DFT results

formula & space group & case & measured & theory & remark & result \\
\hline
β-Ti & - & - & - & GGA-PBE & - & density of states N(E) averaged over approximately E$_F$ ± 0.2 eV 2.308 states/eV per atom; Fermi-surface average of v$_F$ 2.950 10⁵ m/s \\
Ga2BP3 & Imm2 & +3% biaxial strain in the (001) plane & - & r2SCAN+D4 & - & static ε$_r$ 11.3 \\
wurtzite AlN & - & - & shear modulus 130 GPa, Young's modulus 345 GPa (hexagonal), C11 411 GPa (wurtzite, single crystal, Brillouin scattering), C12 140 GPa (wurtzite, 300 K), C13 99 GPa & GGA-PBEsol & - & modulus of rigidity (Hill average) 119.0 GPa; modulus of elasticity (Hill average) 298.2 GPa; elastic constant C$_{11}$ 378.6 GPa; elastic constant C$_{12}$ 136.4 GPa; elastic constant C$_{13}$ 106.6 GPa \\
AgNiAsBr & R3m & at 4.5 GPa & - & GGA-PBE & - & density of states N(E) averaged over approximately E$_F$ ± 0.2 eV 0.613 states/eV per atom; Fermi-surface average of v$_F$ 3.474 10⁵ m/s \\
Hf$_6$FeTeS & P-6 & - & - & PET-OMat-S (machine-learned potential) & - & mean atomic volume 19.3 A^3/atom \\
HfTi$_2$Si$_2$ & I4/mmm & (110)-plane biaxial strain: -1.2% & - & GGA-PBEsol & - & density of states N(E) averaged over approximately E$_F$ ± 0.2 eV 0.679 states/eV per atom \\
GeSe & - & free-standing 2D crystal, -0.8% in-plane uniaxial strain perpendicular to the shortest lattice vector & - & LAK & doubtful & IP 6.28 eV \\
rhombohedral BaTiO3 & R3m & - & BaTiO3 (P4mm): band gap 3.2 eV & r²SCAN & - & theoretical band gap 2.74 eV \\
In$_2$Ga$_6$Se$_5$S$_3$ & P3m1 & under uniaxial strain of -1.6% in the [11-20] direction & - & HSE06@PBE & - & theoretical band gap 1.62 eV \\
B2 ScAl & - & (001)-plane biaxial strain: -1.5% & - & LDA & doubtful: differences from other cells or methods may come from unequal k-meshes, smearings or other settings; without LO-TO splitting & highest optical phonon frequency at Γ 300 cm⁻¹ \\
AsSbSeTe2 & - & sheet & - & PET-OMAD-S (machine-learned potential) & - & ΔH$_f$ -0.10 eV atom⁻¹ \\
PdTaNbTe$_6$ & - & free-standing 2D crystal & - & r²SCAN & - & WF 4.71 eV \\
CuPd$_2$AuSn$_2$ & P-3m1 & - & - & r²SCAN & - & mean atomic volume 17.1 A^3/atom \\
HfNbO6Sr2 & P4/mmm, #123 & - & - & GGA-PBEsol & - & mean atomic volume 13.4 A^3/atom \\
NiPt & Pm-3m & - & - & revPBE & doubtful: it includes the strain energy of another functional's geometry & energy per atom referenced to the CuPt-type structure 56.02 meV atom⁻¹ \\
Pt3In & Pm-3m & on the lattice of Pt3Ag & - & BLYP & - & compression modulus 201 GPa \\